Calculations on monoclinic CoPtAl2 in P21, #4 with HISS yield a total magnetic moment per atom of 0.3 μB/atom.
Calculations on V2FePt9 in P4/mmm with r2SCAN+rVV10 yield a total magnetic moment per atom of 0.6 μB/atom.
With r2SCAN, we obtain for rhombohedral TiPt2Al4 in R-3m, #166 a total magnetic moment per atom of 0.1 μB/atom.
Calculations on tetragonal Fe7Pd9 in I4/mmm, #139 ((110) biaxial strain, ε = -0.5%) with r2SCAN (remark: not the ground state) yield a total magnetic moment per atom of 0.3 μB/atom.
Calculations on Sr2CuFeO3S in P4/nmm with r2SCAN yield a total magnetic moment per atom of 0.6 μB/atom.
Calculations on LaCr2AlO6 in R3 with HSEsol (remark: not the ground state) yield a total magnetic moment per atom of 0.6 μB/atom.
Calculations on monoclinic MnPt2Co3 in C2/m, #12 (uniaxial strain ε = -0.75% along [010]) with PBEsol yield a total magnetic moment per atom of 1.4 μB/atom.
With MS2, we obtain for cubic MnAg2Sn in Fm-3m, #225 a total magnetic moment per atom of 1.1 μB/atom.
Calculations on CrCu3 in Pmmn with PBEsol+SOC (remark: not the ground state) yield a total magnetic moment per atom of 0.8 μB/atom.
With LDA (VWN), we obtain for orthorhombic MnCo2Ni5 in Cmmm, #65 a total magnetic moment per atom of 1.1 μB/atom.
Calculations on orthorhombic MnFePtNi5 in Amm2, #38 with PBEsol yield a total magnetic moment per atom of 1.2 μB/atom.
With TM, we obtain for Hf2FeN in R3m a total magnetic moment per atom of 0.3 μB/atom.
Calculations on tetragonal Zr2FeIr2CoGa2 in P-4m2, #115 with PBEsol yield a total magnetic moment per atom of 0.1 μB/atom.
Calculations on TiMnTe4 in P-3m1 with LDA (VWN) yield a total magnetic moment per atom of 0.4 μB/atom.
Calculations on FeRh2In in P4/mmm (spins parallel) with LDA yield a total magnetic moment per atom of 1.0 μB/atom.
Calculations on rhombohedral CoAgCu3 in R3m, #160 ((0001) biaxial strain, ε = -2%) with r2SCAN yield a total magnetic moment per atom of 0.4 μB/atom.
With HSE06, we obtain for tetragonal LaCoPtSi2 in P4/nmm, #129 (keeping the LaIrPtSi2 lattice) a total magnetic moment per atom of 0.2 μB/atom.
Calculations on C32H22CuN8O4S4 in P1 (at 4 GPa) with B1WC yield a total magnetic moment per atom of 0.0 μB/atom.
With HSE06, we obtain for cubic HfZr3Co4Pt4In4 in P-43m, #215 (↑↑ spin arrangement) a total magnetic moment per atom of 0.5 μB/atom.
Calculations on MnFeSe2 in P-4m2 (+3% uniaxial strain along [001]) with r2SCAN+D3(BJ) yield a total magnetic moment per atom of 1.0 μB/atom.
With SCAN+rVV10, we obtain for Fe4Ni3 in I4/mmm a total magnetic moment per atom of 1.9 μB/atom.
With optB86b-vdW, we obtain for tetragonal Fe4Ir2GaSn in P-4m2, #115 a total magnetic moment per atom of 1.3 μB/atom.
Calculations on monoclinic YV2O6 in C2/m, #12 with r2SCAN yield a total magnetic moment per atom of 0.1 μB/atom.
Experiment gives BaRuO3 (Pm-3m) a saturation moment per atom of 0.16 μB (3C cubic perovskite). Calculations on cubic perovskite BaRuO3 in Pm-3m, #221 with LAK yield a total magnetic moment per atom of 0.5 μB/atom.